NaNb3O6 (Immm) was studied in PBEsol, Reuss's bound at 300 K, where its PBEsol Reuss bulk modulus KR at 300 K equals 154.7 GPa.

Within PBEsol, Reuss's bound at 300 K, matlockite-type BaIF (P4/nmm) is found to have a PBEsol Reuss bulk modulus KR at 300 K of 24.4 GPa. In the lab, BaIF (P4/nmm) shows a bulk modulus of 36 GPa (powder, high-pressure X-ray diffraction).